formula; symmetry; lab value; method; volume [Å³/atom]
Hf5NbB4; P4/m; -; PBEsol; 13.9
monoclinic ScTaO4; #10; -; rVV10; 13.4
orthorhombic CaY2Se4; #74; -; r2SCAN; 28.3
triclinic Ca3MgNb2N6; #1; -; TPSS; 14.9
Fe3AuN; Pm-3m; -; PET-OMat-S (machine-learned potential); 11.8
trigonal Hf2Ni4ZnGa; #164; -; r2SCAN; 14.1
trigonal Sc3Pd2Cu; #164; -; r2SCAN; 17.6
hexagonal Hf3IrAl3Si2; #189; -; PET-OMat-S (machine-learned potential); 16.8
CdBe2HgTe4; I-42m; -; PET-MAD-S 1.6 (machine-learned potential); 28.4
orthorhombic GeTiO4; #47; -; rigid-ion Morse (force field); 9.9
monoclinic Y2NiGe2; #12; -; PBEsol; 19.2
tetragonal Pt4Ni3PdAu4Ga4; #107; -; HSE06; 14.5
Ca6CuPd2Au3; Cmmm; -; HSEsol; 22.5
TaNb3Zn12; P-6m2; -; SevenNet-l3i5 (machine-learned potential); 15.9
hexagonal FeCo7; #187; -; EAM (force field); 11.2
monoclinic Hf3TaS2Se6; #10; -; LDA; 22.1
CdSn5S6; C2/m; -; r2SCAN; 24.2
Ca2Mg2CuSe5; Imm2; -; PET-MAD-S 1.6 (machine-learned potential); 22.2
tetragonal Mg3BN3; #123; Mg3BN3 (P63/mmc): volume = 12.46 Å³/atom (diffraction); r2SCAN; 10.6
cubic Pd3PtIn4; #229; -; SevenNet-l3i5 (machine-learned potential); 18.2
orthorhombic Ca2CdAsSb; #36; -; r2SCAN; 28.0
cubic IrSbTe; #198; -; HSE06; 21.9
orthorhombic VW2Fe4Ga; #47; -; PET-OMat-S (machine-learned potential); 12.8
CdHg2SSeTe; Imm2; -; PET-OMat-S (machine-learned potential); 31.1